Computed values

| Crystal | Symmetry | Case | Method | Remark | Result | observed |
|---|---|---|---|---|---|---|
| Li₆O₂ClBr | P4/mmm | ε_biax = +2% in the (001) plane, all other strains zero | GGA-PBEsol | doubtful | hole mass (harmonic mean over directions) 1.153 m_e | - |
| TaGeSi | P4mm | - | GGA-PBEsol | - | formation energy -0.38 eV per atom | - |
| BeCl₂ | P3̄m1 | - | PET-OMAD-S+D3(BJ) (machine-learned potential) | - | bulk modulus 34 GPa | - |
| VTa₄C₅ | C2/m | under 6 GPa | GGA-PBE | - | calculated band gap 0.00 eV | - |
| Al₂Ta₃Sc₃N₂ | Amm2 | +2% [100] uniaxial strain | GGA-PBEsol | - | volume 15.4 Å³ per atom | - |
| AlB5N6 | R32 | +2% biaxial strain in the (0001) plane | PBE+D3(BJ) | - | mean electron effective mass 1.02 electron masses | - |
| K4AgAuBi2 | C2/m | -1% biaxial strain in the (100) plane | GGA-PBE | - | calculated band gap 0.88 eV | - |
| AgHgAsS3 | Cc | - | PBE0@PBE | - | calculated band gap 2.75 eV | optical gap 1.9 eV (at an unstated temperature) |